Compound; Space group; System; Theory; Remark; Result; experimental value
gas-phase reaction Si(CH3)2(N(CH3)2)2 + Si(O)(OSiH3)2 → Si(CH3)2(N(CH3)2)(OSi(OSiH3)2(N(CH3)2)); -; "second reactant: a molecular model of a silanone, which is an Si=O; surface modeled: silica"; ωB97M-V//ωB97X-D3(BJ); not checked against measurements; "ΔH_rxn at 298 K -341.0 kJ mol⁻¹; reaction Gibbs free energy (T = 100 °C, p = 1 bar) -263.3 kJ mol⁻¹; reaction Gibbs free energy (T = 200 °C, p = 1 bar) -242.7 kJ mol⁻¹; reaction Gibbs free energy (T = 300 °C, p = 1 bar) -222.4 kJ mol⁻¹; reaction Gibbs free energy (T = 400 °C, p = 1 bar) -202.2 kJ mol⁻¹"; -
low-cristobalite SiO2(101) surface with 4.9 F per 100 Å²; -; "etch step (*O)SiF3 + HCl(g) → *OH + SiClF3(g) (HCl breaking the last Si-O back bond; once the site has reacted with 2 HF), A_cell = 1.63 nm²"; rev-vdW-DF2//r2SCAN+rVV10; not checked against measurements; "E_ads of the reactant (negative if bound) -0.27 eV; ΔE_rxn with reactants and products at infinite separation 0.36 eV; ΔE on going from isolated reactants to isolated products at the preferred site among those tested 0.28 eV; reaction energy from separated reactants to adsorbed products 0.06 eV; energy required to desorb the volatile reaction product 0.30 eV"; -
aluminium (Al); No. 225; relaxed [111] tensile loading at a fixed hydrostatic pressure of −2 GPa, stress and strain measured from equilibrium at that pressure; r²SCAN; -; "spacing of the Al-Al neighbours stretched most by the load at 12.5% strain in tension 3.063 Å; spacing of the Al-Al neighbours stretched most by the load at 15% strain in tension 3.111 Å"; -
bismuth-doped SiGe (F-43m) with a dopant concentration of 3.7×10²⁰ atoms/cm³ (1.56% of the germanium replaced); -; ordered alloy, periodically repeated neutral dopants, lattice constants fixed at the undoped r2SCAN values, no SOC; HSE06 on r2SCAN geometries; not checked against measurements; "v_doped/v_undoped (band velocity at the Fermi surface, supercell folding corrected) 1.03; band-unfolding weight on the Fermi surface 79 %; relative Bi weight in the band's Fermi-surface states 6.5 %; contribution of the replaced host atom to the band at the Fermi surface before doping 0.8 %"; -
fluorinated monoclinic-phase HfO2(-111) in a rearranged configuration carrying F, with O atoms replaced at an areal density of 3.1 nm⁻², each by 2 F; -; 1.31 nm² slab cell; RPBE//r2SCAN+rVV10; a rebuilt layer, which a real surface needn't reach; shift of the vacuum level from the unmodified surface, relative to the potential deep in the slab -0.16 eV; -
amorphous In-Ga-Zn-O (In:Ga:Zn = 2:1:1); -; "Zn atom (neighbours O at 1.90, 1.95 and 2.02 Å; H at 1.68 Å; nearest metal Zn at 2.63 Å; 1.68 Å from the defect) at interstitial H (charge -1; as H on metal; nearest metals Zn at 1.7 Å, Zn at 1.7 Å, In at 2.5 Å, Ga at 3.0 Å and Zn at 3.2 Å)"; LAK ΔSCF on r2SCAN geometries; "not checked against measurements; a learned potential made the glass; usually not the lowest form at this charge; without the cell's charged background, about 0.2 eV higher per unit of positive charge"; Zn 2p core-level shift (CLS) from the mean Zn binding energy in the pristine film -0.57 eV; -
gamma-zirconium monohydride; -; -; rev-vdW-DF2; -; atomic volume 12.9 Å^3/atom; volume 13.01 Å³/atom (diffraction)
amorphous InGaZnO4 of low density (5.24 g/cm³); -; "O atom (bonded to 2 Ga and 1 Zn; 3.89 Å from the defect) at interstitial H (charge +1; as a hydroxyl; nearest metals In at 2.8 Å, Zn at 2.9 Å, In at 3.0 Å, Zn at 3.0 Å and In at 3.1 Å)"; r²SCAN; "such values missed their lab check; a learned potential made the glass; includes a lasting rearrangement of the glass"; "C_Q(¹⁷O) -6.05 MHz; asymmetry parameter of the nuclear quadrupole interaction 0.68"; -
unmodified ruthenium (0001); -; ordered monolayer of the phosphonic acid C10H6F17O3P (R-PO(OH)2 → RPO3* + H2, R = 1H,1H,2H,2H-perfluorodecyl), areal density 3.17 nm⁻², 2-molecule supercell; BEEF-vdW on rev-vdW-DF2 geometries; "this kind of calculation missed its lab check; such changes were mostly too negative"; Φ_coated − Φ_uncoated 1.04 eV; -
amorphous Si2N2O surface terminated with 1.7 NH2, 3.4 OH and 3.4 NH groups per nm²; -; reaction O-H* + SiH4 → O-SiH3* + H2, 10 Pa gas pressure, 1.18 nm² cell; transition-state theory on rev-vdW-DF2//r2SCAN+rVV10; "this method missed its lab check on sticking probabilities; its edge-sharing tetrahedra may be unusually reactive; one patch of a glass that a learned potential made; the slab has a lower form"; "base-10 logarithm of the per-site net rate in s⁻¹ at 150 °C, assuming no competing reactions -11.1; base-10 logarithm of the per-site net rate in s⁻¹ at 250 °C, assuming no competing reactions -8.7; base-10 logarithm of the per-site net rate in s⁻¹ at 350 °C, assuming no competing reactions -7.0; base-10 logarithm of the per-site net rate in s⁻¹ at 450 °C, assuming no competing reactions -5.8"; -
Al_4 cluster adsorbed on Pt(111); -; most stable of the structures adsorbed flat; r2SCAN+rVV10; the program warned about an electronic state; "r_min(Al-Al) within the cluster 2.80 Å; nearest-neighbour distance to surface Pt 2.39 Å; Q_Bader of the cluster 5.69 e; net Hirshfeld spin moment of the cluster 0.0 μB; E_adh (vs. isolated cluster at its as-adsorbed geometry, positive if bound) 15.17 eV"; -
fourth intermediate in the aqueous cleavage of the Si-H bond of Si(SiH3)(NH2)(OH)-H (a cluster model of silicon with nitrogen) by F⁻; -; "3 further explicit waters, etchant at 1 mol/L, associative path; at this point: with the bond broken and a new group on the center"; ωB97M-V/SMD//B3LYP-D4; -; "intrinsic atomic orbital partial charge on the central silicon atom 1.54 e; IAO charge on the leaving H -0.56 e; bond order (Wiberg) of the new Si–F linkage 0.47"; -
SiH3OCH(CH2N(CH3)2)(CH3) adsorbed at the (111) facet of Ni; -; -; RPBE//rev-vdW-DF2; the same calculation in rev-vdW-DF2 missed its lab check; "adsorption energy E_ads (negative = bound) 0.28 eV; formation energy with respect to gaseous CH4, NH3, H2O, SiH4 and H2 5.54 eV"; -
the reactant complex of the gas-phase ligand exchange Al(CH3)2Cl + BH3 → AlH(CH3)2 + BH2Cl; -; singlet; ωB97X-D3(BJ); -; "Al–Cl distance (bond broken in the reaction) 2.11 Å; Mayer bond order for the aluminum–chlorine bond that undergoes cleavage in the reaction 1.19; B–H distance (bond broken in the reaction) 1.29 Å; Mayer bond order for the boron–hydrogen bond that undergoes cleavage in the reaction 0.52; distance between the Al and H atoms that become bonded in the reaction 1.73 Å; Mayer bond order for the aluminum–hydrogen bond established in the course of the reaction 0.44"; -
layered hexagonal (held flat) Al0.75Sc0.25N with Gd on 8.33% of the cation sites; -; stress-free, one quasi-random Al32Sc12Gd4N48 cell; r2SCAN+rVV10; -; "crystal volume per cation-sublattice site 22.59 Å^3; c-to-a ratio 1.262"; -
TiF3 adsorbed on Si-terminated C54-TiSi2(111); -; -; detailed balance with unit sticking on r2SCAN+rVV10//rev-vdW-DF2; the same calculation in rev-vdW-DF2 missed its lab check on binding energies; "log10 k_des (s⁻¹) at 200 °C -1.7; log10 k_des (s⁻¹) at 300 °C 1.5; log10 k_des (s⁻¹) at 400 °C 3.6"; -
gaseous CHClBr2; -; name: dibromochloromethane; B2GP-PLYP-D3(BJ)//ωB97X-D3(BJ); -; vertical ionisation energy (VIE) 10.46 eV; -
SiO2/Si(001) interface; -; "Si atom (bonded to 2 O at 1.62 to 1.63 Å and 2 Si at 2.40 to 2.43 Å; 1.4 Å from the defect's centre; 0.1 Å into the amorphous SiO2 from the interface) at an O vacancy (charge 0; 1.4 Å into the amorphous SiO2 from the interface) in a stack"; r2SCAN ΔSCF on HSE06 geometries; "atoms' shifts narrowly missed their lab check; one small model of the interface; the frozen core made Si's shifts 12% too large in test molecules; includes this model's interface dipole"; Si 2p CLS vs. the average BE inside defect-free Si 1.90 eV; -
MoOBr* → MoBr* + O* on Mo(110); -; -; optB88-vdW//rev-vdW-DF2; this method puts whole depositions too far uphill; reaction energy with each species adsorbed separately -0.06 eV; -
amorphous InZnO_x (In/Zn = 1/1); -; "In atom (bonded to 5 O; 3.41 Å from the defect) at an O vacancy holding two H (charge 0; as two H on metals; the missing O was bonded to 4 In; nearest metals In at 2.1 Å, In at 2.2 Å, In at 2.2 Å, In at 2.3 Å and Zn at 3.5 Å)"; LAK on r2SCAN geometries; "such values missed their lab check, which had only other elements; a learned potential made the glass"; C_Q(¹¹⁵In) -185 MHz; -
amorphous In-Ga-Zn-O (In:Ga:Zn = 1:3:6); -; "Ga atom (bonded to 4 O; 3.14 Å from the defect) at interstitial H (charge +1; as a hydroxyl; nearest metals Ga at 2.4 Å, Zn at 2.4 Å, Ga at 2.6 Å, In at 2.9 Å and Ga at 3.1 Å)"; r²SCAN; "not checked against measurements; a learned potential made the glass; without the cell's charged background, about 0.2 eV higher per unit of positive charge; with the core hole its sign may differ"; "ΔEB(Ga 1s, initial state) with respect to the pristine-film Ga average 0.07 eV; initial-state ΔBE(Ga 1s) vs. the same atom without the defect 0.04 eV"; -
gas-phase reaction WCl3(NH2)3 → WCl3(NH2)2 + NH2; -; -; a collision-limit estimate on PBE0-D3(BJ); not checked against measurements; "common logarithm of an upper bound on the high-pressure-limit rate constant in s⁻¹ at 200 °C -3.7; common logarithm of an upper bound on the high-pressure-limit rate constant in s⁻¹ at 300 °C 0.2; common logarithm of an upper bound on the high-pressure-limit rate constant in s⁻¹ at 400 °C 2.9"; -
gaseous InMeF2; -; -; PBE0-D3(BJ); -; "distance from the central In to the ligand C atom 2.118 Å; distance from the central In to the ligand F atom 1.944 Å; q_IAO of the central In 1.45 e; Bader charge of the central In atom 1.71 e"; -
gaseous Fe(C2Me2)(CO)3; -; name: (2-butyne)tricarbonyliron; binary-encounter-Bethe (BEB) theory on Hartree-Fock orbitals with an ωB97M-V threshold; "not checked against measurements; its ionization threshold is unsure; Hartree-Fock's electronic state may differ from DFT's"; "k_ion (Maxwellian electrons, kBT = 2 eV) 5.4e-16 m³/s; k_ion (Maxwellian electrons, kBT = 3 eV) 3.6e-15 m³/s; k_ion (Maxwellian electrons, kBT = 5 eV) 2.2e-14 m³/s; k_ion (Maxwellian electrons, kBT = 10 eV) 1.2e-13 m³/s"; -
Co native oxide surface model: wurtzite CoO(0001), 5.7 OH/nm², all bridging; -; reaction O-H* + Ru(EtCp)2 → O-Ru(EtCp)* + EtCpH (Ru(EtCp)2 = bis(ethylcyclopentadienyl)ruthenium), in-plane cell area 1.40 nm²; optB88-vdW//r2SCAN+rVV10; "r2SCAN+rVV10 missed its lab check on barriers; this method nearly closes the oxide's gap"; "activation barrier relative to the adsorbed state 1.74 eV; energy of the transition state with respect to the separated reactants 0.63 eV"; -
manganese–germanium neutral-atom pair in isolation; -; lowest-energy spin-unrestricted solution found; scalar-relativistic r2SCAN; spin-contaminated, so the true ground state's may differ; "N↑ − N↓ at 1.5 Å separation 3; N↑ − N↓ at 1.6 Å separation 3; N↑ − N↓ at 1.8 Å separation 3; N↑ − N↓ at 2 Å separation 3; N↑ − N↓ at 2.2 Å separation 3"; -
SiH3 adsorbed on Si-terminated TaSi2(10-12) precovered with 9.2 Cl per nm²; -; 1.53 nm² cell; rev-vdW-DF2; "this method missed its lab check on clean surfaces; the surface itself rearranges; the layer rearranges into a higher form than its reference, and a lower one may exist; may include a further rebuilding of the surface; the layer is metastable"; "formation energy referenced to gas-phase SiH4 and H2 0.54 eV; coverage-induced change in adsorption energy from the clean surface (positive if weaker) 1.43 eV"; -
HNMe2 adsorbed on bare θ-TaN(0001), ending in Ta; -; undissociated, 1.12 molecules/nm²; r2SCAN+rVV10; "this method missed its lab check; the surface is metastable, as it has a lower form"; adsorption energy (negative if bound) -1.54 eV; -
ditantalum carbide (Ta2C); No. 164; Ni_C; r²SCAN; not checked against measurements; solution energy of Ni relative to bulk Ni and diamond 5.44 eV; -
amorphous In-Zn oxide (In:Zn = 1:3); -; "O atom (bonded to 3 Zn; 3.31 Å from the defect) at an O vacancy (charge +2; the missing O was bonded to 4 Zn; nearest metals Zn at 2.4 Å, Zn at 2.5 Å, Zn at 2.5 Å, Zn at 2.6 Å and Zn at 2.8 Å)"; r²SCAN; "not checked against measurements; a learned potential made the glass; without the cell's charged background, about 0.2 eV higher per unit of positive charge; with the core hole its sign may differ"; "ΔEB(O 1s, initial state) with respect to the pristine-film O average -0.52 eV; initial-state ΔBE(O 1s) vs. the same atom without the defect 0.11 eV"; -
MeOH adsorbed on bare Si0.5Ge0.5(100), with buckled dimers (p(2×2)); -; undissociated, 0.82 molecules/nm²; HSE06-D3//r2SCAN+rVV10; "the same calculation in r2SCAN+rVV10 missed its lab check; one random arrangement of the alloy"; adsorption energy (negative if bound) -1.12 eV; -
gallium mononitride (GaN); No. 186; hexagonal wurtzite, one-dimensional strain perpendicular to (11-20), lateral cell dimensions kept constant; HSE06 on r2SCAN geometries; not checked against measurements; theoretical strength in uniaxial strain estimated at the r2SCAN peak-stress strain 42.1 GPa; -